DFT results

InGa5P2Sb4 in P3m1 was studied in r²SCAN, where its lattice parameter along the a axis equals 4.212 angstrom, its c equals 20.99 angstrom, its theoretical density equals 5.211 g/cm³, its average nearest-neighbor distance equals 2.540 angstrom, its distance from indium to the closest atom in its first coordination shell equals 2.730 angstrom and its longest center-to-vertex distance in the In coordination polyhedron equals 2.807 angstrom.

C18H16O4S2 in P21/c (under 4 GPa pressure) was studied in r²SCAN+D3(BJ), where its hole eff. mass (directional harmonic avg.) equals 1.948 m0.

Within r²SCAN+D3(BJ), PdNb2Se6 in C2/m is found to have a distance from selenium to the closest atom in its first coordination shell of 2.448 angstrom and a longest center-to-vertex distance in the Se coordination polyhedron of 2.738 angstrom.

Within HSE06, MgSiAsP in C2 (ordered, space group I212121) is found to have a lattice parameter along the a axis of 8.214 angstrom, a b-axis lattice constant of 10.42 angstrom, a c of 5.769 angstrom, a theoretical density of 2.991 g/cm³ and an average nearest-neighbor distance of 2.355 angstrom.

Nb2WSi3C6 in P3m1 was studied in vdW-DF3-opt1, where its average volume per atom equals 12.0 A^3/atom.

Within SevenNet-l3i5 (machine-learned potential), CaRhC in P42/mmc (remark: doubtful: it relaxed to a cell whose proportions differ from the given one's by over 8%) is found to have an average volume per atom of 17.5 A^3/atom.

Within CHGNet 0.3.0+D3(BJ) (machine-learned potential), C2H5N7O4 in P21/c (under 1.5 GPa pressure) (remark: doubtful: it relaxed to a cell whose proportions differ from the given one's by over 8%) is found to have a lowest ω_opt(Γ) (< 0 if imaginary) of 29.93 cm-1.

BaGe4O9 in P321 (-1.6% (11-20) biaxial strain) was studied in MACE-MPA-0 (machine-learned potential), where its energy difference ΔE with respect to the unstrained lattice equals 3.598 meV atom⁻¹ and its mean in-plane stress σ∥ (positive = tensile) equals -2.612 GPa.

Na2BeGeP2 in P3m1 (lattice fixed to that of Na2BeGeAs2) was studied in PBEsol, where its onset energy of strong light absorption (abs. coeff. 10/μm) equals 1.676 eV, its reflectance (589 nm) equals 40.59 %, its optical constant n at 589 nm equals 4.183, its k at 589 nm equals 1.139, its optical constant n at 193 nm equals 1.233 and its k at 193 nm equals 2.376.

Within HSE06, Au2Al2SeTe3 in C2 (remark: doubtful: it includes the strain energy of another functional's geometry) is found to have an E_f of -0.45 eV/atom.

Within r²SCAN, MoPd8 intermetallic in I4/mmm (+1.5% (001) biaxial strain) is found to have an average volume per atom of 15.0 A^3/atom.

Within r²SCAN, Mo3V2 intermetallic in P4/mmm is found to have a computed band gap Eg of 0.00 eV.

Within SevenNet-0 (machine-learned potential), Al2GeSe in I-42d (-0.8% (001) biaxial strain) is found to have an energy difference ΔE with respect to the unstrained lattice of 0.592 meV atom⁻¹ and a mean in-plane stress σ∥ (positive = tensile) of -0.495 GPa.

ZrMnCoSn intermetallic in F-43m was studied in BEEF-vdW, where its near-Fermi-level density of states (DOS, window half-width ≈ 0.2 eV) equals 0.256 states/eV per atom, its Fermi-surface average of vF equals 1.483 10⁵ m/s, its Hill-averaged shear modulus GH equals 89.84 GPa, its Hill Young's modulus EH equals 227.1 GPa, its C11 equals 281.3 GPa and its C12 equals 99.95 GPa.

Within N12, Ga2ScAl3N4P2 in Cm (+1% (001) biaxial strain) is found to have an energy difference ΔE with respect to the unstrained lattice of 1.744 meV atom⁻¹ and a mean in-plane stress σ∥ (positive = tensile) of 2.081 GPa.

Hf2MnFe3 in R-3m was studied in PBEsol, where its net magnetization equals 0.89 μ_B/atom.

Within PET-OMat-S (machine-learned potential), BaCa4Te3Se2 in Cm (-1.2% (010) biaxial strain) is found to have an energy difference ΔE with respect to the unstrained lattice of 2.243 meV atom⁻¹ and a mean in-plane stress σ∥ (positive = tensile) of -0.927 GPa.

Within r²SCAN, ZrVSi2O7 in C2 (spins alternating (110) planes) is found to have an average volume per atom of 11.7 A^3/atom.

Ti2Co3Cu in R-3m was studied in r²SCAN (remark: doubtful), where its polycrystalline shear wave velocity equals 2.954 km s⁻¹ and its θD from elastic constants equals 421.8 K.

MnNi2Pd2Cu3 intermetallic in P4mm was studied in PBEsol+DMFT, where its computed band gap Eg equals 0.00 eV.

Zr2FeRh intermetallic in Cmmm was studied in MACE-MPA-0 (machine-learned potential), where its average volume per atom equals 17.0 A^3/atom.

Within r²SCAN, alpha-SrAl2O4 (-0.5% (100) biaxial strain) is found to have an average volume per atom of 13.6 A^3/atom. Experimentally, unstrained SrAl2O4 (P21) has a volume of 13.71 Å³/atom (diffraction).

Within vdW-DF3-opt1, magnesium cadmium mercury telluride (Mg2Cd2HgTe5) in Cm is found to have a computed band gap Eg of 0.84 eV.

Within r²SCAN, HfZr3P4 in P3m1 is found to have a near-Fermi-level density of states (DOS, window half-width ≈ 0.4 eV) of 0.297 states/eV per atom and an energy relative to the P-3m1 ordering of -1.155 meV atom⁻¹.